Compound	Space group	observed	Method	Volume [Å³ per atom]
Zn2STe	P3m1	-	LDA	22.8
B2 AuY	Pm-3m	volume = 22.54 Å³/atom (diffraction)	PBEsol	22.3